Calculated properties

Within LAK, RuN2 (space group Pnnm) (remark: doubtful: it includes the strain energy of another functional's geometry) is found to have a heat of formation of 0.2 eV atom⁻¹. Ru2MoTaSi2 (space group Pmm2, no. 25) (1/1 superlattice) was studied in DFT-LDA, where its DOS within ~0.4 eV of EF equals 0.513 states/eV per atom. NbScO4 (space group P21212, no. 18) was studied in mTASK, where its CBM effective mass equals 1.77 m0. Within PET-OMat-S (machine-learned potential), MoWAl10 (space group P312) (1 + 1 superlattice) is found to have a VRH shear modulus G of 100.8 GPa, a Young's modulus (Voigt–Reuss–Hill average) of 244.8 GPa, a frequency of the highest optical mode at Γ in the computed cell of 392.1 cm⁻¹, a Voigt-Reuss-Hill Poisson ratio ν_VRH of 0.214, a vL (polycrystal) of 7.488 km/s and an aggregate shear-wave velocity VS of 4.517 km/s. Within r²SCANh, TiO2-II (space group Pbcn) is found to have a calculated band gap of 3.9 eV. Experimentally, TiO2 (Pbcn) has an optical gap of 3.18 eV (nanostructure, roughly, taken as an indirect gap, at an unstated temperature, by EELS and diffuse reflectance, on a nanocrystalline powder). Within DFT (r2SCAN), Sn4Ca4SrBa3 (space group Pm, no. 6) is found to have a volume per atom of 37 A^3/atom. TiZrSi2O8 (space group Pmma, no. 51) (2/2 superlattice) was studied in DFT (PBEsol), where its volume per atom equals 10 A^3/atom. NiSrS3 (space group P63/mmc, no. 194) was studied in DFT (r2SCAN) (remark: doubtful: the average over energy may be far from the value at the Fermi level itself, and can even change the other way), where its DOS within ~0.4 eV of EF equals 0.392 states/eV per atom. Within DFT-LDA, Pt2Ni (space group I4/mmm) is found to have a DOS within ~0.4 eV of EF of 1.584 states/eV per atom, a spin polarization P close to the Fermi level of -16.04 %, a largest on-site spin moment of 0.467 Bohr magnetons and an orbital moment m_orb of the most strongly magnetic element of 0.011 Bohr magnetons. Ta2GdLaO8 (space group P-1, no. 2) (2/2 superlattice) was studied in DFT (PBEsol), where its density equals 8.358 g cm⁻³, its mean nearest-neighbor separation equals 1.995 Å, its a equals 5.227 Å, its unit cell dimension b equals 5.575 Å, its lattice parameter c equals 10.80 Å and its Gd–neighbour distance averaged over the 8 closest atoms equals 2.412 Å. CdAuSc (space group P4/mmm, no. 123) was studied in DFT (r2SCAN), where its volume per atom equals 20 A^3/atom. Within PET-MAD-S 1.6 (machine-learned potential), InAl2NAs2 (space group P3m1) is found to have a heat of formation of -0.5 eV atom⁻¹. Within LAK, SnCu2MgTe4 (space group P-42m, no. 111) is found to have a DOS within ~0.4 eV of EF of 0.184 states/eV per atom. Ga4Co2Mg2SrBa (space group P4/mmm, no. 123) (2/2 superlattice) was studied in hybrid DFT (HSE06), where its DOS within ~0.4 eV of EF equals 0.472 states/eV per atom. AlTiW2Ta4 (space group P4/mmm, no. 123) (2/2 superlattice) was studied in DFT (r2SCAN), where its heat of formation equals -0.1 eV atom⁻¹. Within PBEsol+D3(BJ), a nanosheet of AlGaSeS (bilayer, parallel stacking, Se over S) (remark: doubtful) is found to have an EA of 3.6 eV.